DFT results

[DFT (PBEsol)] InGaN2 (R-3m), -3% biaxial strain in the (0001) plane, other dimensions held: energy relative to the unstrained cell = 33.64 meV/atom, mean in-plane stress, positive in tension = -17.38 GPa
[PBE+D3(BJ)] berndtite (tin(IV) sulfide) (#164), at 3 GPa: shear modulus (Hill average) = 31.44 GPa, Young's modulus (Hill average) = 80.17 GPa, elastic constant C11 = 147.5 GPa, elastic constant C12 = 45.27 GPa, elastic constant C13 = 34.29 GPa
[DFT (PBEsol)] C15 LaNi2 (#227): density = 9.001 g/cm³, mean distance to the nearest neighbour = 2.704 Å, lattice constant a = 7.232 Å, mean distance from the Ni site to its 6 nearest neighbours = 2.557 Å; vs measured: a = 7.247 Å (diffraction)
[DFT-LDA] tetragonal Al2AsP (#115): volume = 21.2 Å³/atom
[DFT (PBEsol)] 2H-LiNbS2 (#194), at 3 GPa: computed band gap = 0.66 eV
[r2SCAN meta-GGA] FeAs2 (Pnnm), -1.5% uniaxial strain along [100]: energy relative to the unstrained cell = 3.108 meV/atom, uniaxial stress, positive in tension = -4.419 GPa
[optB88-vdW] tetragonal Pt5AlP (#123): volume = 15.5 Å³/atom
[DFT (PBE)] magnesia (MgO): hole mass (harmonic mean over directions) = 0.850 m_e
[DFT (PBEsol)] cubic perovskite caesium cadmium bromide (#221): bulk modulus = 30 GPa
[DFT (PBEsol)] tetragonal GaAlN2 (#123), -1.5% uniaxial strain along [110]: shear modulus (Hill average) = 187.0 GPa, Young's modulus (Hill average) = 450.6 GPa, energy relative to the unstrained cell = 2.041 meV/atom, uniaxial stress, positive in tension = -4.636 GPa, Poisson's ratio (Hill average) = 0.205
[DFT (PBE)] alpha-germanium monotelluride, at 2 GPa: volume = 27.2 Å³/atom; vs measured: GeTe (Fm-3m) at ambient pressure: volume = 27.27 Å³/atom (diffraction)
[r2SCAN meta-GGA] platinum (Pt): density of states within about 0.2 eV of the Fermi level = 1.736 states/eV per atom, mean Fermi velocity = 4.389 10⁵ m/s, shear modulus (Hill average) = 48.55 GPa, Young's modulus (Hill average) = 137.5 GPa, elastic constant C11 = 329.7 GPa, elastic constant C12 = 245.2 GPa; vs measured: shear modulus = 61 GPa (polycrystal, 291 K, pure, cast), Young's modulus = 170 GPa (polycrystal, wire), C11 = 347 GPa (fcc), C12 = 250.7 GPa (cubic, single crystal)
[rVV10] CsCl-type cobalt aluminide, -1.5% biaxial strain in the (001) plane: resistivity times mean free path, ρλ (in the basal plane) = 19.41 10⁻¹⁶ Ω m², resistivity times mean free path, ρλ (along c) = 11.73 10⁻¹⁶ Ω m², energy relative to the unstrained cell = 5.105 meV/atom, mean in-plane stress, positive in tension = -4.341 GPa
[SevenNet-0 (machine-learned potential)] beta-mercuric sulfide: volume = 27.1 Å³/atom; vs measured: volume = 25.05 Å³/atom (diffraction)
[r2SCAN meta-GGA] tetragonal TaVW2 (#123): density of states within about 0.2 eV of the Fermi level = 0.783 states/eV per atom, mean Fermi velocity = 5.697 10⁵ m/s, shear modulus (Hill average) = 68.27 GPa, Young's modulus (Hill average) = 188.0 GPa, elastic constant C11 = 340.9 GPa, elastic constant C12 = 229.2 GPa
[DFT (PBEsol)] trigonal InScN2 (#156): shear modulus (Hill average) = 47.15 GPa, Young's modulus (Hill average) = 127.1 GPa, elastic constant C11 = 225.7 GPa, elastic constant C12 = 124.9 GPa, elastic constant C13 = 106.9 GPa